{"formula": "GaCu2", "sg": "P-62m, no. 189", "xc": "DFT-r2SCAN", "interband part of Im ε(ω) at a photon energy of 3 eV": 14, "interband part of Im ε(ω) at a photon energy of 5 eV": 6.8}
{"formula": "Ru2EuGeAs", "sg": "I4mm, no. 107", "xc": "DFT-r2SCAN", "europium 5d occupation number per atom": 1.7, "europium 4f occupation number per atom": 6.8, "centroid of the occupied Eu 4f PDOS (EF = 0) [eV]": -0.39, "ruthenium 4d occupation number per atom": 7.4, "centroid of the occupied Ru 4d PDOS (EF = 0) [eV]": -2.33, "germanium 4s occupation number per atom": 1.3}
{"formula": "GaAu", "sg": "Pnma, no. 62", "xc": "DFT-r2SCAN", "reflectance at 450 nm [%]": 73, "reflectance at 550 nm [%]": 73, "reflectance at 633 nm [%]": 74, "reflectance at 650 nm [%]": 74}
{"formula": "MgP4O6Cl10", "sg": "P-1, no. 2", "xc": "r2SCAN+rVV10", "nearest-neighbour bond length d(P–O) [Å]": 1.46, "nearest-neighbour bond length d(P–Cl) [Å]": 1.98, "nearest-neighbour bond length d(Mg–O) [Å]": 2.00}
{"formula": "Ir5Ni", "sg": "Cmmm, no. 65", "xc": "DFT-r2SCAN", "mean interband ε″ (800–2500 nm)": 103}
{"formula": "Bi2IrCoHf2", "sg": "Pm, no. 6", "xc": "r2SCAN shifted to the HSE06 gap + SOC", "refractive index n at 28° from [100] (λ = 589 nm)": 5.11, "refractive index n along [010] at λ = 589 nm": 5.11, "589 nm refractive index for polarization 38° off the c-axis": 5.19}
{"formula": "GaCu2LaP", "sg": "I4mm, no. 107", "xc": "DFT-r2SCAN", "λ at the reflectance dip [nm]": 680, "reflectance at the dip [%]": 45}
{"formula": "Sr3Mn2ZrO9", "sg": "P-3m1", "xc": "r2SCAN+U", "nearest-neighbour bond length d(Mn–O) [Å]": 1.87, "nearest-neighbour bond length d(Zr–O) [Å]": 2.06, "nearest-neighbour bond length d(Sr–O) [Å]": 2.67}
{"formula": "CdTlLiSe3", "sg": "Cm, no. 8", "xc": "r2SCAN + SOC", "valence-band split-off energy [eV]": 0.36, "magnitude of the valence-band spin splitting [meV]": 0.00, "VB spin-splitting coefficient α [eV Å]": 0.20, "conduction band spin-splitting energy [meV]": 0.00, "spin-splitting coefficient αCB [eV Å]": 0.08}
{"formula": "Al2Sc5As", "sg": "I4/mcm, no. 140", "xc": "DFT-r2SCAN", "EFG tensor eigenvalue Vzz for Al [×10²¹ V/m²]": -1.54, "EFG asymmetry (Al)": 0.64, "absolute value of the nuclear quadrupole coupling constant of aluminum [MHz]": 5.45, "position of the highest-frequency peak in the aluminum NQR spectrum [MHz]": 1.53, "EFG tensor eigenvalue Vzz for As [×10²¹ V/m²]": -8.00, "EFG asymmetry (As)": 0.00}
{"formula": "Sc3OS", "sg": "Cmcm, no. 63", "xc": "DFT-r2SCAN", "L*": 74, "CIELAB a*": -3, "CIELAB b* (+ yellow, − blue)": 12, "C*ab": 12}
{"formula": "InTeS", "sg": "Cmcm", "xc": "r2SCAN+rVV10", "N(EF) [per eV per atom]": 0.16}
{"formula": "RbVSe2", "sg": "Fddd", "xc": "r2SCAN+rVV10", "average Bader charge of Rb [e]": 0.82, "average Bader charge of V [e]": 1.27, "average Bader charge of Se [e]": -1.05}
{"formula": "SnCuYSe3", "sg": "P21/m, no. 11", "xc": "DFT-r2SCAN", "EFG tensor eigenvalue Vzz for Sn [×10²¹ V/m²]": 2.90, "EFG asymmetry (Sn)": 0.91}
{"formula": "InFe2Zr2", "sg": "Cmmm, no. 65", "xc": "DFT-r2SCAN", "ρλ along the worst axis [×10⁻¹⁶ Ω m²]": 49.7}
{"formula": "La4GaPS2", "sg": "P2/m", "xc": "r2SCAN+rVV10", "shear modulus μ [GPa]": 38.9, "E [GPa]": 98.7, "Poisson's ratio (μ)": 0.27, "density [g cm⁻³]": 5.47, "bulk modulus [GPa]": 70.8, "elastic anisotropy index Aᵁ": 1.3}
{"formula": "In3SeS3", "sg": "I-43m, no. 217", "xc": "DFT-HSE06", "calculated band gap with SOC [eV]": 0.00}
{"formula": "PtRhGd", "sg": "Imma, no. 74", "xc": "DFT-r2SCAN", "platinum 5d occupation number per atom": 8.9, "centroid of the occupied Pt 5d PDOS (EF = 0) [eV]": -3.81}
{"formula": "AlAc2KO5", "sg": "I4/mcm, no. 140", "xc": "DFT-r2SCAN", "formation energy from the elements [eV/atom]": -3.21}
{"formula": "TaYO4", "sg": "P21/c, no. 14", "xc": "DFT-r2SCAN", "nearest-neighbour bond length d(Ta–O) [Å]": 1.94, "nearest-neighbour bond length d(Y–O) [Å]": 2.21}
{"formula": "Zr3PtAu2Al3", "sg": "P-62m", "xc": "DFT-r2SCAN", "zirconium 4d occupation number per atom": 3.0, "centroid of the occupied Zr 4d PDOS (EF = 0) [eV]": -2.30, "platinum 5d occupation number per atom": 8.9, "centroid of the occupied Pt 5d PDOS (EF = 0) [eV]": -4.55, "gold 5d occupation number per atom": 9.4, "centroid of the occupied Au 5d PDOS (EF = 0) [eV]": -5.70}
{"formula": "Ga2WTa2", "sg": "P4/mbm, no. 127", "xc": "DFT-r2SCAN", "intraband plasma frequency [eV]": 2.49, "rms Fermi velocity ⟨v_F²⟩^(1/2) [×10⁵ m/s]": 3.67, "ρ0λ product [×10⁻¹⁶ Ω m²]": 31.8, "lowest plasma frequency ωp [eV]": 2.08, "largest principal plasma frequency [eV]": 2.67, "figure of merit ρλ along the optimal transport axis [×10⁻¹⁶ Ω m²]": 29.8}
{"formula": "AlMgY", "sg": "Imma, no. 74", "xc": "DFT-r2SCAN", "unscreened plasma energy of the conduction electrons [eV]": 4.06, "minimum unscreened plasma energy over polarizations [eV]": 3.76, "lowest plasmon energy [eV]": 12.83, "plasmonic quality factor −ε1/ε2 at 633 nm": 0.16, "solar absorptance of an opaque sample [%]": 40, "visible transmittance T_vis at a film thickness of 10 nm [%]": 24}
{"formula": "AlH2P3O10", "sg": "P21/c, no. 14", "xc": "DFT-r2SCAN", "energy separation between the two highest valence bands [eV]": 0.00}
{"formula": "ZnCuAg2F6", "sg": "P21/c, no. 14", "xc": "DFT-r2SCAN", "elastic constant C44 [GPa]": 24.0, "elastic constant C55 [GPa]": 23.3, "elastic constant C66 [GPa]": 30.8, "elastic constant C15 [GPa]": -8.1, "elastic constant C25 [GPa]": -1.4, "elastic constant C35 [GPa]": 0.9}
{"formula": "SrBaH3Br", "sg": "P3m1, no. 156", "xc": "DFT-r2SCAN", "E_hull [meV per atom]": 29, "cohesive energy Ec [eV/atom]": 3.17, "density [g cm⁻³]": 4.26}
{"formula": "Sn3MnSe4", "sg": "Cmmm, no. 65", "xc": "r2SCAN+rVV10", "remark": "metallic, and in good metals electrons carry most of the heat", "bulk-to-shear modulus ratio": 1.98, "longitudinal wave speed cL [km/s]": 4.06, "transverse sound velocity [km/s]": 2.23, "average acoustic velocity [km/s]": 2.48, "Debye temperature θD [K]": 253, "theoretical minimum κL [W m⁻¹ K⁻¹]": 0.55}
{"formula": "CsNa2VO4", "sg": "I-42m", "xc": "r2SCAN + SOC", "magnitude of the valence-band spin splitting [meV]": 0.00, "conduction band spin-splitting energy [meV]": 0.00}
{"formula": "Pt6RhTi", "sg": "P4/mmm, no. 123", "xc": "DFT-r2SCAN", "Pt–Pt nearest-neighbor distance [Å]": 2.74, "nearest-neighbour bond length d(Ti–Pt) [Å]": 2.76, "nearest-neighbour bond length d(Rh–Pt) [Å]": 2.77}
{"formula": "hexagonal InGdO3", "xc": "DFT-r2SCAN", "Curie–Weiss temperature [K]": -17, "lab value": "Curie-Weiss temperature = -7.41 K (from a Curie–Weiss fit, on a powder)"}
{"formula": "AgF2", "sg": "Pbcn, no. 60", "xc": "r2SCAN+rVV10", "silver 4d occupation number per atom": 9.3, "VBM-referenced center of mass of the occupied Ag 4d partial DOS [eV]": -2.38, "fluorine 2p occupation number per atom": 5.6, "VBM-referenced center of mass of the occupied F 2p partial DOS [eV]": -3.29}
{"formula": "Ga5Ag13", "sg": "Pm, no. 6", "xc": "DFT-r2SCAN", "partial DOS of Ag 4d states at EF per eV and Ag atom": 0.046, "partial DOS of Ga 4s states at EF per eV and Ga atom": 0.080, "partial DOS of Ga 4p states at EF per eV and Ga atom": 0.39}